Computed values

formula; space group; case; theory; remark; result; lab value
SrMgOS; R3m, #160; at a pressure of 4 GPa; DFT (PBE); -; "a 3.645 Å; unit-cell edge length c 17.85 Å; ρ_calc 3.880 g/cm^3; average nearest-neighbour interatomic distance 2.477 Å; minimum first-shell distance around Sr 2.489 Å; longest Sr bond length in the first coordination shell 2.489 Å"; -
Cu₂SiO₄; Fd3̄m, #227; -; WC; -; "average DOS within approximately ±0.4 eV of the Fermi level 0.621 states/eV per atom; spin polarisation of the electronic states near the Fermi level -82.24 %; highest spin moment of any atom 0.623 μB"; -
ZrNiSi₄ (zirconium nickel silicide); Amm2, #38; at a pressure of 4 GPa; WC; -; cell volume per atom 14 Å^3/atom; -
Pb₃ZrTi₂O₉ (lead zirconium titanium oxide); Pm, #6; [010] axis strained uniaxially by -1.5%; DFT (r2SCAN); -; calculated lowest direct bandgap 2.620 eV; -
Ca4GeN4; P21/c; +3% biaxial strain in the (010) plane; DFT (r2SCAN); doubtful; "orientationally averaged effective hole mass (harmonic average) 1.086 mₑ; energy difference ΔE with respect to the unstrained lattice 16.21 meV per atom"; -
spinel magnesium gallate; -; -; PET-OMAD-S (machine-learned potential); -; cell volume per atom 10 Å^3/atom; -
GaAlP₂ (gallium aluminum phosphide); Pmn2₁, #31; -; DFT (PBEsol); -; cell volume per atom 20 Å^3/atom; -
ZrGeSi; C2/c, #15; -; PET-OMat-S (machine-learned potential); -; cell volume per atom 18 Å^3/atom; -
Cu₂InGaTe₄ (copper indium gallium telluride); I4̄, #82; -; PET-MAD-S 1.6 (machine-learned potential); -; cell volume per atom 29 Å^3/atom; -
AlInN₂ (aluminum indium nitride); Pmma, #51; -; HSE06@PBE; -; calculated band gap 1.7 eV; Al0.5In0.5N (alloy, wurtzite, P63mc): optical gap 2.56 eV (film, sputtered on sapphire, degenerate n-type 10^20-10^21 cm-3, Burstein-Moss shifted)
HgVF4; I41md; -; PBE+U; -; total magnetic moment per atom 0.0 μ_B/atom; -
CsSrCl3; Cm; +1.5% uniaxial strain along [100]; DFT (PBEsol); -; "a 8.077 Å; unit cell dimension b 7.857 Å; unit-cell edge length c 5.633 Å; ρ_calc 3.037 g/cm^3; average nearest-neighbour interatomic distance 2.977 Å; mean ε_trans -0.556 %"; -
GaAlBN₃; P3m1, #156; -; DFT (LDA); -; calculated band gap 3.2 eV; -
RuCoPdSi₆ (ruthenium cobalt palladium silicide); I4mm, #107; under biaxial strain of +2.4% in the (110) plane; DFT (PBE); -; cell volume per atom 15 Å^3/atom; -
InYAl₂N₄ (indium yttrium aluminum nitride); P4̄2m, #111; under biaxial strain of +0.5% in the (110) plane; HSE06@PBE; -; calculated lowest direct bandgap 2.920 eV; -
hexagonal close-packed nickel; -; -; WC; -; "average DOS within approximately ±0.2 eV of the Fermi level 1.970 states/eV per atom; spin polarisation of the electronic states near the Fermi level -82.24 %; highest spin moment of any atom 0.641 μB"; Ni (Fm-3m): ordered moment 0.6 μB (for Ni, reduced to saturation at 0 K)